Calculated properties

Task: estimate the ωB97M-V//ωB97X-D3(BJ) result for the gas-phase dissociation RhCp(CO)(N2)⁺ → Rh(CO)(N2)⁺ + Cp (remark: not checked against measurements).
Answer: energy of dissociation at 0 K 3.71 eV

Q: What does r2SCAN-D4//ωB97X-D3(BJ) give for the gas-phase dissociation MoBr2(CO)3 → MoBr2(CO)2 + CO (remark: not checked against measurements; a ground state's spin is unsure)?
A: The bond dissociation energy (BDE) at 0 K is 1.13 eV.

Q: What does r2SCAN ΔSCF give for an In atom (with a share of the trapped electrons; neighbours O at 2.06, 2.14, 2.20 and 2.28 Å; nearest metal In at 2.74 Å; 3.97 Å from the defect) at interstitial H (charge -1; as a hydroxyl; nearest metals In at 2.6 Å, Ga at 2.7 Å, In at 2.8 Å, In at 2.9 Å and In at 2.9 Å) in non-crystalline In–Ga–Zn oxide with [In]:[Ga]:[Zn] = 2:2:1 (remark: not checked against measurements; a learned potential made the glass; the structure isn't a minimum in HSE06; metals trap two of the electrons, and in HSE06 such forms are almost never as stable as charge +1; includes a lasting rearrangement of the glass; without the cell's charged background, about 0.2 eV higher per unit of positive charge)?
A: The In 3d core-level shift (CLS) from the mean In binding energy in the pristine film is -0.28 eV.

Measurements on the (110) surface of Mo (Im-3m) find a work function of 4.95 eV ((110) face).
Q: What does r2SCAN+rVV10 on rescaled PBEsol geometries give for a (110)-oriented surface of Mo (Im-3m) (unreconstructed surface) (remark: not checked against measurements)?
A: The electron work function is 4.69 eV.

Q: What does r2SCAN ΔSCF on HSE06 geometries give for a C atom (bonded to 1 H at 1.11 Å and 3 Si at 1.90 to 1.97 Å; bonded to the added H; 3.8 Å into the 4H-SiC from the interface at the Si face (0001) of 4H-SiC) at interstitial H (charge +1; 4.5 Å into the 4H-SiC from the interface at the Si face (0001) of 4H-SiC) in a stack of nitrogen-containing SiO2 on the ±(0001) surfaces of 4H-SiC (remark: atoms' shifts narrowly missed their lab check; one small model of the interface)?
A: The E_B(C 1s) − ⟨E_B⟩(C 1s inside defect-free 4H-SiC) is 1.61 eV.

Q: What does r2SCAN+rVV10//rev-vdW-DF2 give for the surface reaction cyclo[CCCHCHCHCH](ads) → cyclo[CCCCHCHCH](ads) + H(ads) on Rh(211) (remark: the same calculation in rev-vdW-DF2 missed its lab check; the slab's lower magnetic state isn't used)?
A: The intrinsic activation energy of the surface step, from the adsorbed reactant is 0.91 eV.

Task: estimate the optB88-vdW//rev-vdW-DF2 result for the reaction Al(N(CH3)2)3* → Al(N(CH3)2)2* + N(CH3)2* on Al/Rh-terminated RhAl(110) (remark: this method puts whole depositions too far uphill).
Answer: ΔE of reaction with adsorbates at infinite separation 0.08 eV

Task: estimate the r2SCAN with a full core hole result for an O atom (neighbours Zn at 1.95 Å (which has 6 O), Ga at 1.95 Å (6 O), Zn at 2.00 Å (5 O), In at 2.17 Å (7 O)) in non-crystalline InGaZnO4 (non-defective cell, melt-quench realization 7, spectrum broadened by 1 eV, photon energies calibrated using the experimental ZnO peak) (remark: not checked against measurements; a learned potential made the glass).
Answer: O K-edge XAS peak cross-section (1st of 3 peaks) 0.93 Mb, σ_abs at O K-edge peak 2 of 3 1.03 Mb and σ_peak (O K-edge XAS, peak 3 of 3) 0.35 Mb

Task: estimate the a collision-limit estimate on ωB97M(2)//PBE0-D3(BJ) with Lindemann falloff result for the gas-phase reaction NO → N + O (remark: not checked against measurements).
Answer: log10 of the upper-bound first-order rate constant (s⁻¹) at 300 °C under 100 Pa of N2 -49.7

Task: estimate the PBE0-D3(BJ) result for the gas-phase reaction Y(NMe2)3 → YH(NMe2)2 + MeN=CH2 (remark: not checked against measurements).
Answer: reaction enthalpy change, ΔH_rxn (298 K) 197.0 kJ/mol and ΔS(298 K, 1 bar) for the reaction 170 J/(mol K)

Q: What does transition-state theory on rev-vdW-DF2//r2SCAN+rVV10 give for the reaction Ru(EtCp)2 → Ru(EtCp)* + EtCp* (Ru(EtCp)2 = bis(ethylcyclopentadienyl)ruthenium) on amorphous Ta2O5 surface bearing 4.7 OH groups per nm² (at a gas pressure of 10 Pa, in a 1.27 nm² simulation cell) (remark: this method missed its lab check on sticking probabilities; a lower path may exist; one patch of a glass that a learned potential made; the slab has a lower form; with estimated vibrations)?
A: The lg(k/s⁻¹) for the reaction starting from the adsorbed state, 250 °C is -17.3.

Q: What does transition-state theory on HSE06-D3(BJ)//r2SCAN+rVV10 give for the etch step (*Si)SiH2Cl + HF(g) → *SiH + SiH2ClF(g) (HF breaking the last Si-Si back bond) on H-terminated Si(111) with one H per top-layer Si atom (1.15 nm² slab cell) (remark: r2SCAN+rVV10 missed its lab check on barriers)?
A: The log10 of the reaction rate per free site (s⁻¹) from the gas at 1 Torr and 25 °C is -20.5, the log10 of the reaction rate per free site (s⁻¹) from the gas at 1 Torr and 250 °C is -10.6, the log10 of the reaction rate per free site (s⁻¹) from the gas at 1 Torr and 600 °C is -5.2, the base-10 logarithm of the forward rate constant in s⁻¹ at 25 °C, with the adsorbed state as the initial state is -14.6 and the base-10 logarithm of the forward rate constant in s⁻¹ at 250 °C, with the adsorbed state as the initial state is -3.4.

Q: What does LAK on r2SCAN geometries give for an O atom (bonded to 1 Ga and 2 Zn; 3.42 Å from the defect) at an O vacancy (charge +2; the missing O was bonded to 3 In and 1 Zn; nearest metals In at 2.4 Å, In at 2.5 Å, Zn at 2.7 Å, In at 2.9 Å and Zn at 3.1 Å) in non-crystalline In–Ga–Zn oxide with [In]:[Ga]:[Zn] = 5:1:6 (remark: such values missed their lab check; a learned potential made the glass)?
A: The ¹⁷O NMR quadrupolar coupling parameter C_Q is 3.44 MHz.

Task: estimate the LC-ωPBE-D3(BJ)/SMD//B3LYP-D4 result for the aqueous-phase reaction of Sc(OH)2(NHSc(OH)2(H2O))(H2O) with HCl to give Sc(OH)2(NH2)(H2O) and ScCl(OH)2(H2O) (in pure water, 1 M undissociated molecules, continuum solvation only) (remark: checked against only a few measurements).
Answer: ΔG_rxn at 25 °C -114.2 kJ/mol

Task: estimate the PBE0-D3(BJ) result for the gas-phase reaction SiHCl3 + NH3 → SiCl3(NH2) + H2.
Answer: absolute wavenumber of the transition state's imaginary normal mode 1476 cm⁻¹, d(N-H) of the breaking bond in the transition state 1.281 Å, d(Si-H) of the breaking bond in the transition state 1.746 Å, R(H-H) at the transition state, bond formation 1.060 Å and R_TS(Si-N) for bond formation 1.835 Å

Task: estimate the PBE0-D3(BJ)/SMD//B3LYP-D4 result for the hydrolytic cleavage of the Si-Si bond of Si(OH)3-SiH3 in liquid water (cluster model for Si) (model with 2 extra explicit waters, reacting associatively in pure water) (remark: this method missed its lab check).
Answer: Gibbs energy of activation at 25 °C taken as the largest increase from the reactants or any preceding minimum 94.1 kJ/mol and log10 of the Eyring rate constant per bond (s⁻¹) in pure water at 25 °C -3.7